Calculated properties

| compound | space group | case | experiment | theory | remark | result |
|---|---|---|---|---|---|---|
| Si$_3$C$_2$Ge | P6$_3$mc | - | - | PBEsol | - | average volume per atom 12.9 Å³/atom |
| CoNiSnSi | P4mm | on the lattice of CoNiGeSi | - | LAK | doubtful | electronic DOS in a window of about ±0.2 eV centered on the Fermi energy 0.420 states/eV per atom |
| Pb$_2$ZrSnO$_6$ | I4/m | - | - | r2SCAN | - | computed minimum direct band gap 2.895 eV |
| L12 Ag$_3$In | - | +1.5% biaxial strain in the (110) plane, other dimensions held | - | RPBE | - | computed band gap 0.00 eV |
| TiZrC$_2$ | P6$_3$mc | - | - | PBE | doubtful: it includes the strain energy of another functional's geometry | E$_f$ -0.41 eV/atom |
| hexagonal zinc monosulfide | - | -3% uniaxial strain along [11-20], other dimensions held | - | Stillinger-Weber (force field) | - | strain energy per atom 8.302 meV atom⁻¹; uniaxial stress σ (positive in tension) -5.337 GPa |
| Mn3PtN | R-3m | +2% biaxial strain in the (10-10) plane | - | PBEsol | - | electronic DOS in a window of about ±0.4 eV centered on the Fermi energy 1.121 states/eV per atom; largest atomic spin magnetic moment 2.372 μB; average in-plane stress (σ$_{xx}$ + σ$_{yy}$)/2 (tensile > 0) 4.758 GPa |
| Rb$_2$HgBiF$_6$ | Fm$\bar{3}$m | - | - | PET-MAD-S 1.6 (machine-learned potential) | - | average volume per atom 21.7 Å³/atom |
| In$_2$Ga$_2$AlN$_5$ | C222$_1$ | -1% uniaxial strain along [010] | - | HSE06@PBE | - | computed band gap 1.68 eV |
| W$_3$MoSi$_8$ | C2/m | +1.5% biaxial strain in the (001) plane | - | MACE-MPA-0 (machine-learned potential) | - | average volume per atom 13.8 Å³/atom |
| HfTaO$_4$ | R$\bar{3}$m | - | - | PBE | - | average volume per atom 10.7 Å³/atom |
| CdZnSSe | P3m1 | +2% biaxial strain in the (0001) plane | - | PBE | - | average volume per atom 25.3 Å³/atom |
| InGaO3 | Cm | +2% uniaxial strain along [010], other dimensions held | unstrained InGaO3 (β-Ga2O3 type, C2/m): band gap 3.3 eV (approximate) | PBEsol | - | computed band gap 1.12 eV |
| SnGeSe$_2$ | P2$_1$/m | - | - | rev-vdW-DF2 | - | cell parameter a 4.425 Å; cell parameter along the b axis 4.049 Å; lattice constant c 11.43 Å; density ρ 5.665 g cm⁻³; average nearest-neighbour interatomic distance 2.653 Å; angle between the a and c axes of the conventional cell 90.77 degrees |
| CoRuSi2 | P4mm | - | - | PBE | - | average volume per atom 12.4 Å³/atom |
| MnFe$_3$Pt$_2$Pd$_2$ | Pmmm | - | - | PBEsol | - | largest Mn–ligand distance in the first coordination shell 2.687 Å |
| copper indium ditelluride (CuInTe$_2$) | R$\bar{3}$m | - | - | PBEsol | without LO-TO splitting | maximum zone-center phonon frequency (no LO-TO splitting) 134 cm-1 |
| TiSn2S3Se3 | P3m1 | - | - | SevenNet-l3i5+D3(BJ) (machine-learned potential) | - | G$_{Hill}$ 19.59 GPa; VRH-averaged elastic modulus E 49.96 GPa; elastic stiffness constant C$_{11}$ 109.9 GPa; elastic stiffness constant C$_{12}$ 39.61 GPa; elastic stiffness constant C$_{13}$ 15.85 GPa; elastic stiffness constant C$_{33}$ 34.40 GPa |
| InGaBi$_2$ | P4/mmm | +4.5% biaxial strain in the (001) plane | - | PBE | doubtful | ⟨v$_F$⟩ 9.158 10⁵ m/s |
| TiTaAl$_4$ | Amm2 | - | - | PW91 | - | electronic DOS in a window of about ±0.2 eV centered on the Fermi energy 0.415 states/eV per atom |
| Cs$_3$NbO$_8$ | I$\bar{4}$2m | - | - | revTPSS | - | E$_f$ -1.36 eV/atom |
| Sc$_4$Te$_3$Se$_3$ | - | sheet | - | PBE | - | VBM depth below vacuum 5.51 eV |
| CdZnTe$_2$ | P3m1 | - | - | vdW-DF-cx | - | G$_{Hill}$ 15.02 GPa; VRH-averaged elastic modulus E 40.63 GPa; elastic stiffness constant C$_{11}$ 65.64 GPa; elastic stiffness constant C$_{12}$ 37.24 GPa; elastic stiffness constant C$_{13}$ 31.15 GPa |
| Ga6TeSe2S3 | - | sheet, -1.6% uniaxial strain along a shortest lattice vector | - | r2SCAN | - | computed band gap 2.32 eV |
| CsAuCuCl3 | Ama2 | - | - | r2SCAN | - | E$_f$ -1.02 eV/atom |
| cubic PbVO$_3$ | - | spins alternating (001) planes | - | PBE | - | electronic DOS in a window of about ±0.4 eV centered on the Fermi energy 0.373 states/eV per atom; largest atomic spin magnetic moment 0.372 μB |
| Cr3P | I-42m | - | - | PET-OMat-S (machine-learned potential) | - | elastic stiffness constant C$_{44}$ 106.5 GPa |
| YAgOS | I$\bar{4}$m2 | - | - | HSE06 | - | computed band gap 0.95 eV |
| 2H-LiNbS$_2$ | P6$_3$/mmc | -2.4% uniaxial strain along [11-20] | unstrained LiNbS2 (P63/mmc): volume 15.49 Å³/atom (diffraction) | CHGNet 0.3.0 (machine-learned potential) | - | average volume per atom 15.8 Å³/atom |
| monoclinic MnSb2S4 | C2/m | -1.5% biaxial strain in the (001) plane | - | LDA | - | magnetic moment per atom 0.71 Bohr magnetons per atom |
| CdSnO3 | Pnma | - | - | MACE-MPA-0+D3(BJ) (machine-learned potential) | - | relative energy E$_{rel}$ (reference: C2/m structure) -90.92 meV atom⁻¹ |
| In$_2$BAlN$_4$ | Pm | - | - | PET-OMat-S (machine-learned potential) | - | E$_f$ -0.22 eV/atom |